Compound, Space group, measured, Method, Remark, ΔHf [eV atom⁻¹]
MoRu3, I4/mmm, -, MACE-MPA-0 (machine-learned potential), -, 0.04
Ta2V3, Fmmm, -, RPA@r2SCAN, -, 0.04
NbZrS3Te, P3m1, -, r2SCAN+D3(BJ), -, -1.36
TaW4Ru, Cmm2, -, SCAN, doubtful: it includes the strain energy of another functional's geometry, 0.03
Li2MgTiSe4, I-4, -, r²SCAN, -, -1.35
CsRbO2Cl, Cm, -, r²SCAN, -, -1.34
Mn2WSi, Ama2, -, HSE06, "doubtful: a missing or small moment may come from starting with too little spin, or none", 0.81
V3Ta2MoC6, P4mm, -, OFR2, -, -0.50
Al2NP, Pmc2_1, -, PBEsol, -, -0.87
Sn3S4Te2, P-3m1, -, LDA, -, -0.32
YGa, Cmcm, "formation enthalpy = -140 kJ/mol (powder, high-temperature direct synthesis calorimetry)", PET-MAD-S 1.6 (machine-learned potential), -, -0.78
Na2LaScSeS3, Pm, -, r²SCAN, -, -2.02
ordered Ba0.5Sr0.5O, P4/mmm, -, RPA@r2SCAN, -, -2.87
Ag2HgGeTe4, I-4, -, MACE-MPA-0 (machine-learned potential), -, -0.14
PdNiCuSi, I-4m2, -, HSE06, -, -0.39
ordered Fe3Al0.5Ga0.5Ge2, Immm, -, PBEsol, -, -0.23
TaNb4VC3, P3m1, -, PET-OMat-S (machine-learned potential), -, -0.50
Lu2CuAl3, P3m1, -, SG4, -, -0.40
ordered Si0.5Ge0.5, P-6m2, -, WC, -, 0.02
In5AlN6, Pmm2, -, optB88-vdW, doubtful: it includes the strain energy of another functional's geometry, -0.38
Mg4ZnGa, I422, -, r²SCAN, -, -0.10
BeHg2Zn2Se5, I-4m2, -, PET-OMAD-S (machine-learned potential), -, -0.48
LaAuSb, P63mc, -, HSE06, -, -1.04
RuCuAl2, Fm-3m, -, WC, -, -0.43
Rb2K3AuO2Te, Pmm2, -, r2SCAN+D4, doubtful: it includes the strain energy of another functional's geometry, -1.18
ordered Mg0.5Zn0.5O, R-3m, -, r²SCAN, -, -2.30
TiSiO4, Cmmm, -, rMS-RPBEl, -, -2.64
CsRbGeBr3Cl, I4mm, -, HSE06, -, -1.44
RuPtGa2, P4/mmm, -, MS1, -, -0.57
Sc4In2AlN7, R3m, -, r²SCAN, -, -1.37
YMoPb, P4/nmm, -, HSE06, -, -0.03
Ti4C2AsSe, P-6m2, -, HSE06, doubtful: it includes the strain energy of another functional's geometry, -1.14